Formula	Space group	Case	Functional	Atomic volume [Å^3/atom]	measured
rock-salt scandium monoselenide	-	-2% equibiaxial strain in (001)	LAK	20	unstrained ScSe (Fm-3m): volume = 20.09 Å³/atom (diffraction)
HfPtCu2	P4/mmm	-	PBEsol	15	-
tetragonal InLa2CaS	P4/mmm	-	PBEsol	31	-
Sb4Al4P3As5	Cm	-	PBE0	27	-